1. AlBNP in Cm, no. 8: optB88-vdW mean atomic volume 13.0 A^3/atom
2. Cu2O in Pn-3m: PBE+U mean atomic volume 14.0 A^3/atom [experiment: volume = 12.97 Å³/atom (diffraction)]
3. Cu<sub>2</sub>MgO<sub>4</sub> in I4<sub>1</sub>/a, no. 88, under 1.5 GPa pressure: DFT (PBE) mean atomic volume 9.9 A^3/atom
4. GeC<sub>3</sub>Si<sub>6</sub> in Cm, no. 8, -1% (001) biaxial strain: PET-OMat-S (machine-learned potential) mean atomic volume 14.2 A^3/atom